DFT results

At the PBEsol level, Mn2NiZn (P4/mmm) shows a mean atomic volume of 12.3 Å³/atom.

According to MACE-MPA-0 (machine-learned potential), rhombohedral MnMgSe2 (R3m) (remark: not the ground state) has a mean atomic volume of 26.8 Å³/atom.

Measurements on unstrained BaCu2SnSe4 (Ama2) find a volume of 26.37 Å³/atom (298 K, diffraction). According to MACE-MPA-0 (machine-learned potential), BaCu2SnSe4 (Ama2) (-2% biaxial strain in the (001) plane) has a mean atomic volume of 26.6 Å³/atom.

According to PBE, orthorhombic ScVSi2 (Pmma) (under 5 GPa pressure) has a mean atomic volume of 14.7 Å³/atom.

According to PET-OMAD-S (machine-learned potential), rhombohedral ZrTaCN (R3m) has a mean atomic volume of 11.4 Å³/atom.

Experiment gives ZnS (F-43m) a volume of 19.09 Å³/atom (diffraction). According to PBE, zinc blende ZnS (F-43m) has a mean atomic volume of 20.1 Å³/atom.

At the PBE level, tetragonal HfZrO4 (I41/a) shows a mean atomic volume of 11.4 Å³/atom.

As measured, CuScO2 (P63/mmc) has a volume of 12.79 Å³/atom (250 K, diffraction). According to MACE-MPA-0 (machine-learned potential), hexagonal delafossite CuScO2 has a mean atomic volume of 13.1 Å³/atom.

In the lab, ZnSiO3 (C2/c) shows a volume of 11.05 Å³/atom (diffraction). According to SevenNet-l3i5+D3(BJ) (machine-learned potential), rhombohedral ZnSiO3 (R3m) has a mean atomic volume of 10.9 Å³/atom.

At the PBE+D4 level, trigonal Ga2NP (P3m1) (-1.5% isotropic strain within the (0001) plane) shows a mean atomic volume of 15.2 Å³/atom.

At the PBEsol level, hexagonal RhCu (P-6m2) (-1% isotropic strain within the (0001) plane) shows a mean atomic volume of 12.5 Å³/atom.

Experiment gives unstrained Li2CuW2O8 (P-1) a volume of 10.64 Å³/atom (diffraction). According to PET-OMat-S (machine-learned potential), triclinic Li2CuW2O8 (P-1) ([100] axis strained uniaxially by +1.5%) has a mean atomic volume of 11.5 Å³/atom.

At the AM05 level, Co2GeSi (P4/mmm) shows a mean atomic volume of 11.2 Å³/atom.

At the PBE level, epsilon-FeSi (P213) (under 8 GPa pressure) shows a mean atomic volume of 10.7 Å³/atom.

At the PBEsol level, rhombohedral PtCoO2 (R-3m) ([0001] axis strained uniaxially by +3%) shows a mean atomic volume of 10.2 Å³/atom.

According to PBE, tetragonal PtCo2Al6 (P4/mmm) (under 4 GPa pressure) has a mean atomic volume of 15.4 Å³/atom.